Computed values

| crystal | symmetry | system | observed | method | result |
|---|---|---|---|---|---|
| O2 Si1 | I41/amd | - | O2 Si1 (α-quartz, P3121): band gap 8.9 eV | DD-PBE0 | calculated widest gap near the Fermi level 11.04 eV; calculated gap between filled and empty levels 11.04 eV |
| ordered Ta1.5Nb0.5O5 | P1 | - | - | GW (G₀W₀@r2SCAN) | calculated widest gap near the Fermi level 4.515 eV; calculated gap between filled and empty levels 4.515 eV |
| Ge1 N4 Si1 Zr1 | I212121 | neutral interstitial Li, 28-atom cell | - | optB88-vdW | calculated widest gap near the Fermi level 2.471 eV; calculated gap between filled and empty levels 0.000 eV |
| B5 H3 O11 Sr2 | C2 | neutral B vacancy (site 1 of 3), 42-atom cell | - | DFT (r2SCAN) | calculated widest gap near the Fermi level 4.173 eV; calculated gap between filled and empty levels 0.646 eV |
| Cs3 F6 Ir1 | C2/m | neutral interstitial O, 30-atom cell | - | r2SCAN+D3(BJ)-ATM | calculated widest gap near the Fermi level 1.362 eV; calculated gap between filled and empty levels 0.097 eV |
| ilmenite-type ZnSnO3 | R-3 | - | optical gap 3.7 eV (at an unstated temperature, by optical absorption) | hybrid DFT (HSE06) | calculated widest gap near the Fermi level 3.421 eV; calculated gap between filled and empty levels 3.421 eV |
| cation-ordered rock-salt Li3NbO4 | - | Ga-on-Nb substitution, 1 in 4 | - | r2SCANh | calculated widest gap near the Fermi level 3.462 eV; calculated gap between filled and empty levels 1.772 eV; net spin moment of the cell 2 μB; largest spin moment on one atom 0.599 μB |
| As4 Cd2 Ge1 | Pnma | - | - | HSEsol | calculated widest gap near the Fermi level 0.601 eV; calculated gap between filled and empty levels 0.601 eV |